First-principles data

Task: estimate the LDA result for trigonal Te (space group P3221) (-1.5% uniaxial strain along [1-100]).
Answer: average volume per atom 31.9 Å3/atom
As measured, unstrained Te (P3121) has a volume of 34.00 Å³/atom (diffraction).

Q: What does PET-MAD-S 1.6 (machine-learned potential) give for Mg2PI (space group No. 156)?
A: The B0 is 47 GPa.

Task: estimate the PBE result for SnSi2O6 (space group No. 21) (under an applied pressure of 4 GPa).
Answer: cell length a 5.228 Å, unit cell dimension b 9.296 Å, ρ_calc 3.152 g/cm3 and average nearest-neighbor distance 1.657 Å

Q: What does SCAN give for ZrSnO4 (space group No. 7)?
A: The conduction-band effective mass is 0.54 m₀.

Q: What does r2SCAN give for MnVAsSb (space group P3m1)?
A: The electronic density of states near the Fermi level (within about 0.2 eV) is 0.551 states/eV per atom, the mean carrier speed at the Fermi energy is 3.149 10⁵ m/s, the spin polarization near EF is 20.50 % and the largest on-site spin moment is 3.182 μB.

Task: estimate the PET-OMAD-S+D3(BJ) (machine-learned potential) result for Sn3N4 (space group No. 220).
Answer: Voigt–Reuss–Hill shear modulus 25.29 GPa, E_VRH 68.46 GPa, C11 82.60 GPa, C12 75.37 GPa, C44 67.95 GPa and νH 0.353
As measured, Sn3N4 (γ, spinel, Fd-3m) has a shear modulus of 64 GPa (nanoindentation).

Task: estimate the PBE result for RbO4I (space group I41/a).
Answer: static k value 5.9

Task: estimate the PBEsol result for α-Hg2MoO4 (space group No. 15).
Answer: calculated lowest direct bandgap 1.608 eV